Compound, Symmetry, Case, Theory, Calculated lowest direct bandgap [eV], lab value
tetragonal lead zirconium tin oxide (Pb₂ZrSnO₆), "P4/mmm, no. 123", -, WC, 2.196, -
Y2Ti2O5S2, I4/mmm, at 4 GPa, r2SCAN, 1.184, "Y2Ti2O5S2 (Ruddlesden-Popper type layered perovskite, tetragonal, I4/mmm) at ambient pressure: band gap = 1.9 eV (powder, UV-vis diffuse reflectance spectroscopy)"
h-BN, P63/mmc, +3.6% uniaxial strain along [1-100], GW (G0W0 from PBE), 4.912, "BN (hexagonal (layered), P63/mmc): smallest direct gap = 6.42 eV (film, 300 K, photocurrent excitation spectroscopy)"
orthorhombic cesium lithium vanadium oxide (Cs₂LiVO₄), "Cmc2₁, no. 36", -, PBE0, 6.390, -
Mg2CdZnO4, Pm, -, HSE06, 2.708, -
monoclinic lithium silver aluminum oxide (LiAg₃Al₄O₈), "C2, no. 5", -, HSEsol, 2.939, -
hexagonal HfSiC₂, "P6₃mc, no. 186", P = 5 GPa, WC, 1.000, -
β-Si3N4, P63/m, at 10 GPa, PBEsol, 4.507, Si3N4 (Fd-3m) at ambient pressure: band gap = 5.05 eV
tetragonal strontium bismuth tantalum oxide (Sr₂BiTaO₆), "I4/m, no. 87", -, HSEsol, 3.732, -
monoclinic TaSbO₅, "Pm, no. 6", -, AM05, 1.708, -
LiC, Immm, +1% biaxial strain in the (010) plane, HSE06@PBE, 4.601, -
BiScSb₂Se₆, -, two-dimensional crystal, r2SCAN, 1.629, -
K2ClBr, P4mm, -, rSCAN, 4.896, -
Cd3SO6, P21/m, -, HSE06@PBE, 1.622, -
ZnGeO3, Pnma, -, PBEsol, 1.925, -
In₂TeSe, -, two-dimensional crystal, HSE06@PBE, 1.775, -
tetragonal magnesium zirconate (MgZrO₃), "P4mm, no. 99", -, LDA, 2.759, -
orthorhombic magnesium zinc oxide (MgZn₃O₄), "Pmm2, no. 25", (001) in-plane biaxial strain of -3%, LDA, 1.144, "Mg0.25Zn0.75O (alloy, wurtzite, P63mc): band gap = 3.8 eV (film, 300 K, optical absorption)"
tetragonal In₂PAs, "P-4m2, no. 115", -, HSE06@PBE, 0.924, -
trigonal Zn₆Hg₂S₇Se, "P3m1, no. 156", "+2% biaxial strain in (11-20), no Poisson relaxation", HSE06@PBE, 1.496, -
2H-tungsten diselenide, -, (0001) in-plane biaxial strain of -0.75%, LDA (VWN), 1.647, "WSe2 (P63/mmc): smallest direct gap = 1.69 eV (as the energy of the A exciton, extrapolated to 0 K, by reflectance contrast spectroscopy, on a flake 20 nm thick)"
monoclinic vanadium pentoxide (V₂O₅), "C2/m, no. 12", -, PBE0, 3.204, "V2O5 (Pmmn): smallest direct gap = 2.3 eV (powder, diffuse reflectance)"
half-Heusler TiCoSb, F-43m, -1.2% uniaxial strain along [110], GW (G0W0 from PBE), 2.035, -
antimony telluride (Sb₂Te₃), -, two-dimensional crystal, HSE06@PBE, 1.191, -
Ga3AlP4, R3m, -, HSEsol, 2.586, -
high quartz (silica), -, uniaxial [11-20] strain of +1%, r2SCAN, 6.498, "unstrained SiO2 (P42/mnm): optical gap = 8.75 eV (single crystal, 290 K, optical absorption threshold)"
trigonal W₂S₃Se, "P3m1, no. 156", -, HSE06@PBE, 1.958, -
cadmium telluride (CdTe), -, -, rev-vdW-DF2, 0.478, "band gap = 1.43 eV (zincblende, 298 K)"
orthorhombic SnZrHfSiO₈, "Pmmm, no. 47", under +6.75% shear between [010] and [100], HSE06@PBE, 3.620, -
tetragonal rubidium potassium niobium oxide (RbKNb₂O₆), "P4/mmm, no. 123", uniaxial [001] strain of +0.8%, B3LYP, 3.187, -
tetragonal gallium aluminum fluoride (GaAl₂F₉), "P4/mmm, no. 123", uniaxial [110] strain of -0.5%, PBEsol, 5.696, -
Mo₃WSSe₇, -, "two-dimensional crystal, -2% in-plane biaxial strain", HSE06@PBE, 2.106, -